Computed values

Formula, Space group, Case, Theory, Remark, Calculated band gap [eV], experiment
tetragonal LiNbIrAl intermetallic, "P-42m, #111", (100)-plane biaxial strain: +1.6%, HSEsol, -, 0.00, -
Zn3Hg2SeTe4, R3m, -, HSE06 hybrid DFT, -, 0.67, -
triclinic C6H4ClNO2, "P-1, #2", P = 3 GPa, HSE06+D3, -, 4.25, -
monoclinic zinc tungsten sulfide ZnWS4, "C2/c, #15", -, r2SCAN+rVV10, doubtful: the gap is so narrow that the bands may be crossed or inverted, 0.13, -
triclinic calcium chromium phosphide Ca2CrP3, "P-1, #2", -, AM05, -, 0.00, -
CdSnO2, Imma, -, rVV10, -, 0.58, -
SrCd5Bi4, P-3m1, +1% uniaxial strain along [11-20], DFT-LDA, -, 0.00, -
wolframite-type GaTaO4, P2/c, "+2% biaxial strain in the (010) plane, other dimensions held", HSE06 hybrid DFT, -, 4.96, "unstrained GaTaO4 (P2/c): band gap 4.61 eV (powder, diffuse reflectance)"
SnPbSeTe, P4/nmm, -1.5% biaxial strain in the (001) plane, rev-vdW-DF2, -, 0.00, -
tetragonal Ir5Au intermetallic, "P4/mmm, #123", -, sX-LDA, -, 0.00, -
SnSi5, Fmm2, -, vdW-DF-cx, doubtful: the gap is so narrow that the bands may be crossed or inverted, 0.03, -
ScAgCr2O8, I-4m2, at 4 GPa, HSE06 hybrid DFT, -, 1.78, -
monoclinic Ag5Se2Cl, "C2/m, #12", (001)-plane biaxial strain: +0.8%, HSE06 hybrid DFT, -, 1.64, -
hexagonal yttrium iodide, "P6_3/m, #176", -, DFT (PBEsol), -, 2.05, -
Sr8Ir4CoPt3, R3m, -, HSE06 hybrid DFT, -, 0.00, -
rhombohedral CdHg2S2Se, "R3m, #160", -, r2SCAN meta-GGA, doubtful: so small a gap may close between the k-points, 0.05, -
CsKWBr6, F-43m, -, HSE06 hybrid DFT, -, 0.00, -
rhombohedral In2Ga5P6Sb, "R3m, #160", -, HSE06 hybrid DFT, -, 0.76, -
Ga8AsP3Sb4, C2, -, LAK, -, 1.36, -
monoclinic AgGe2Te3, "C2/m, #12", ordered variant in C2/m, HSE06 hybrid DFT, -, 0.00, -
trigonal strontium nickel oxide SrNi2O6, "P-31m, #162", same cell size and shape as SrPt2O6, HSE12, -, 0.00, -
CaMn3SiGe3O12, R-3, on the lattice of CaCu3SiGe3O12, HSE06 hybrid DFT, -, 3.25, -
orthorhombic AgCuHgSnSe4, "Ama2, #40", -, DFT (PBEsol), -, 0.00, -
tetragonal SnGe2C4Si, "I-42m, #121", -, DFT (PBEsol), -, 1.36, -